## HfWO4 (Cmmm)
DFT (r2SCAN) results
length of lattice vector a: 6.764 Å
cell length b: 6.931 Å
c-axis lattice parameter: 3.051 Å
calculated density: 9.900 g/cc
mean nearest-neighbor separation: 2.031 Å
shortest center-to-vertex distance in the W coordination polyhedron: 2.005 Å

## alpha-BiI
r2SCAN+D3(BJ) results
length of lattice vector a: 14.69 Å
cell length b: 4.378 Å
c-axis lattice parameter: 20.29 Å
calculated density: 6.853 g/cc
mean nearest-neighbor separation: 3.082 Å
∠(a, c) of the conventional cell: 93.31 deg

## ScInGaAlN4 (Pm)
DFT-PBE results
length of lattice vector a: 5.301 Å
cell length b: 3.344 Å
c-axis lattice parameter: 5.910 Å
calculated density: 4.954 g/cc
mean nearest-neighbor separation: 1.976 Å

## ScGaAl₂P₄ (P4/mmm, tetragonal), biaxially strained by +1% in the (001) plane
DFT (r2SCAN) results
length of lattice vector a: 3.678 Å
c-axis lattice parameter: 10.21 Å
calculated density: 3.518 g/cc
mean nearest-neighbor separation: 2.514 Å
shortest center-to-vertex distance in the Sc coordination polyhedron: 2.601 Å
maximum first-shell bond length around scandium: 2.648 Å

## MoSSe, free-standing 2D crystal
DFT-PBE results
length of lattice vector a: 3.249 Å
mean nearest-neighbor separation: 2.458 Å
distance between the outermost atomic planes: 3.234 Å
shortest center-to-vertex distance in the S coordination polyhedron: 2.420 Å
maximum first-shell bond length around sulfur: 2.420 Å

## LaCuNCl (R3m), at 3 GPa
DFT-PBE results
length of lattice vector a: 3.940 Å
c-axis lattice parameter: 20.00 Å
calculated density: 4.667 g/cc
mean nearest-neighbor separation: 2.032 Å
shortest center-to-vertex distance in the La coordination polyhedron: 2.369 Å
maximum first-shell bond length around lanthanum: 2.369 Å

## Re3B (Cmcm), -0.75% biaxial strain in the (001) plane
DFT (r2SCAN) results
length of lattice vector a: 2.879 Å
cell length b: 9.282 Å
c-axis lattice parameter: 7.341 Å
calculated density: 19.28 g/cc
mean nearest-neighbor separation: 2.219 Å
shortest center-to-vertex distance in the Re coordination polyhedron: 2.205 Å
lab value: Re3B (Cmcm): a = 2.89, b = 9.313, c = 7.258 Å (diffraction, on the paper's own axes); unstrained Re3B (Cmcm): density 19.4 g/cm³

## HfVGa4 (Pmmm)
DFT-PBE results
length of lattice vector a: 2.858 Å
cell length b: 4.061 Å
c-axis lattice parameter: 8.653 Å
calculated density: 8.405 g/cc
mean nearest-neighbor separation: 2.635 Å

## Ru₂Cu₅Al₅ (R3, rhombohedral), biaxially strained by -1% in the (0001) plane
DFT-PBE results
length of lattice vector a: 4.638 Å
c-axis lattice parameter: 25.95 Å
calculated density: 6.746 g/cc
mean nearest-neighbor separation: 2.539 Å
shortest center-to-vertex distance in the Ru coordination polyhedron: 2.507 Å
maximum first-shell bond length around ruthenium: 2.800 Å

## CSi₃ (R3m, rhombohedral), biaxially strained by +1.2% in the (0001) plane
DFT-PBE results
length of lattice vector a: 3.446 Å
c-axis lattice parameter: 17.64 Å
calculated density: 2.643 g/cc
mean nearest-neighbor separation: 2.041 Å
shortest center-to-vertex distance in the Si coordination polyhedron: 1.924 Å
maximum first-shell bond length around silicon: 2.353 Å

## Fe₆Co₅Ni (Cmmm, orthorhombic)
DFT (r2SCAN) results
length of lattice vector a: 4.018 Å
cell length b: 12.05 Å
c-axis lattice parameter: 5.667 Å
calculated density: 8.335 g/cc
mean nearest-neighbor separation: 2.449 Å
shortest center-to-vertex distance in the Co coordination polyhedron: 2.446 Å

## HfNb₂TiC₄ (C2/m, monoclinic), biaxially strained by -0.5% in the (100) plane
DFT (r2SCAN) results
length of lattice vector a: 10.56 Å
cell length b: 3.155 Å
c-axis lattice parameter: 5.463 Å
calculated density: 8.528 g/cc
mean nearest-neighbor separation: 2.211 Å
shortest center-to-vertex distance in the Ti coordination polyhedron: 2.218 Å

## Cu₃PTe₄ (I4̄2m, tetragonal)
DFT (r2SCAN) results
length of lattice vector a: 5.927 Å
c-axis lattice parameter: 11.65 Å
calculated density: 5.939 g/cc
mean nearest-neighbor separation: 2.541 Å

## NaNbSe₂ (P6₃/mmc, hexagonal), biaxially strained by +2.4% in the (0001) plane
DFT-PBEsol results
length of lattice vector a: 3.601 Å
c-axis lattice parameter: 14.65 Å
calculated density: 5.528 g/cc
mean nearest-neighbor separation: 2.702 Å
shortest center-to-vertex distance in the Nb coordination polyhedron: 2.628 Å
maximum first-shell bond length around niobium: 2.628 Å
lab value: unstrained NaNbSe2 (P63/mmc): a = 3.476, c = 15.366 Å (diffraction)

## Sc4InN5 (Immm)
DFT (r2SCAN) results
length of lattice vector a: 3.211 Å
cell length b: 4.533 Å
c-axis lattice parameter: 15.99 Å
calculated density: 5.205 g/cc
mean nearest-neighbor separation: 2.236 Å

## BaPbZr2O6 (Amm2), at 9 GPa
DFT (r2SCAN) results
length of lattice vector a: 8.220 Å
cell length b: 5.822 Å
c-axis lattice parameter: 5.861 Å
calculated density: 7.377 g/cc
mean nearest-neighbor separation: 2.147 Å
volumetric change: -5.186 %

## ZrIr₄Zn (F4̄3m, cubic), P = 4.5 GPa
DFT (LDA) results
length of lattice vector a: 7.209 Å
calculated density: 16.41 g/cc
mean nearest-neighbor separation: 2.688 Å
shortest center-to-vertex distance in the Zn coordination polyhedron: 2.988 Å
maximum first-shell bond length around zinc: 3.122 Å
volumetric change: -1.601 %

## GeF2 (Pnma), -1.5% uniaxial strain along [010]
rev-vdW-DF2 results
length of lattice vector a: 8.369 Å
cell length b: 5.230 Å
c-axis lattice parameter: 4.348 Å
calculated density: 3.860 g/cc
mean nearest-neighbor separation: 1.904 Å
shortest center-to-vertex distance in the F coordination polyhedron: 1.862 Å
lab value: unstrained GeF2 (orthorhombic, P212121): density 3.64 g/cm³ (298 K)

## HgZnSeTe (P3m1, trigonal), biaxially strained by -1.5% in the (112̄0) plane
DFT-PBEsol results
length of lattice vector a: 4.278 Å
c-axis lattice parameter: 6.954 Å
calculated density: 7.014 g/cc
mean nearest-neighbor separation: 2.530 Å
shortest center-to-vertex distance in the Zn coordination polyhedron: 2.428 Å
maximum first-shell bond length around zinc: 2.628 Å

## RbKAu₂ (Fm3̄m, cubic), P = 2 GPa
DFT-PBEsol results
length of lattice vector a: 7.685 Å
calculated density: 7.589 g/cc
mean nearest-neighbor separation: 3.328 Å

## In2SbAs (P-4m2)
DFT-PBE results
length of lattice vector a: 4.540 Å
c-axis lattice parameter: 6.407 Å
calculated density: 5.361 g/cc
mean nearest-neighbor separation: 2.749 Å
shortest center-to-vertex distance in the Sb coordination polyhedron: 2.840 Å
maximum first-shell bond length around antimony: 2.840 Å

## Ga2PSb (R3m)
DFT-PBEsol results
length of lattice vector a: 4.087 Å
c-axis lattice parameter: 40.16 Å
calculated density: 5.012 g/cc
mean nearest-neighbor separation: 2.448 Å

## α-Si3N4 (P31c), -2.25% biaxial strain in the (0001) plane
DFT-PBEsol results
length of lattice vector a: 7.599 Å
c-axis lattice parameter: 5.714 Å
calculated density: 3.261 g/cc
mean nearest-neighbor separation: 1.716 Å
shortest center-to-vertex distance in the N coordination polyhedron: 1.707 Å
maximum first-shell bond length around nitrogen: 1.743 Å
lab value: unstrained Si3N4 (α hexagonal, P31c): density 3.18 g/cm³ (theoretical density); unstrained Si3N4 (α, P31c): a = 7.748, c = 5.618 Å (298 K)

## MnCoPt3Ni3 (P-4m2)
DFT-PBE results
length of lattice vector a: 3.736 Å
c-axis lattice parameter: 7.548 Å
calculated density: 13.79 g/cc
mean nearest-neighbor separation: 2.592 Å

## WMoGe₂Si₂ (Amm2, orthorhombic), biaxially strained by +1% in the (001) plane
DFT-PBE results
length of lattice vector a: 4.688 Å
cell length b: 4.693 Å
c-axis lattice parameter: 8.042 Å
calculated density: 9.032 g/cc
mean nearest-neighbor separation: 2.646 Å
shortest center-to-vertex distance in the Mo coordination polyhedron: 2.670 Å

## Ta₂SiS₂, free-standing 2D crystal
DFT-PBEsol results
length of lattice vector a: 3.500 Å
mean nearest-neighbor separation: 2.498 Å
distance between the outermost atomic planes: 5.880 Å

## Pt₂Ni₂SiGe₃ (Pm, monoclinic), biaxially strained by +3% in the (010) plane
DFT (r2SCAN) results
length of lattice vector a: 5.643 Å
cell length b: 3.453 Å
c-axis lattice parameter: 6.162 Å
calculated density: 10.42 g/cc
mean nearest-neighbor separation: 2.408 Å
shortest center-to-vertex distance in the Si coordination polyhedron: 2.336 Å

## Ge₂CO₂ (I4̄m2, tetragonal), biaxially strained by -0.5% in the (001) plane
PBE+D3(BJ) results
length of lattice vector a: 3.115 Å
c-axis lattice parameter: 12.50 Å
calculated density: 5.182 g/cc
mean nearest-neighbor separation: 1.843 Å
shortest center-to-vertex distance in the Ge coordination polyhedron: 1.820 Å
maximum first-shell bond length around germanium: 1.938 Å

## GeSi4C4Sn (Imm2), +3% biaxial strain in the (001) plane
DFT-PBEsol results
length of lattice vector a: 3.370 Å
cell length b: 3.371 Å
c-axis lattice parameter: 23.65 Å
calculated density: 4.347 g/cc
mean nearest-neighbor separation: 2.007 Å
shortest center-to-vertex distance in the Sn coordination polyhedron: 2.152 Å

## HfMoN₂ (P6̄m2, hexagonal), biaxially strained by -1.5% in the (0001) plane
DFT-PBE results
length of lattice vector a: 3.584 Å
c-axis lattice parameter: 4.478 Å
calculated density: 10.08 g/cc
mean nearest-neighbor separation: 2.069 Å
shortest center-to-vertex distance in the N coordination polyhedron: 2.069 Å
maximum first-shell bond length around nitrogen: 2.239 Å

## HfZrNiGe₄ (Cmcm, orthorhombic)
DFT-PBE results
length of lattice vector a: 3.818 Å
cell length b: 32.98 Å
c-axis lattice parameter: 3.803 Å

## Ag₃In₃Au₂ (Pmm2, orthorhombic), P = 4 GPa
DFT-PBE results
length of lattice vector a: 4.604 Å
cell length b: 6.456 Å
c-axis lattice parameter: 5.163 Å
calculated density: 11.49 g/cc
mean nearest-neighbor separation: 2.896 Å
average first-shell bond length around the Au site: 2.961 Å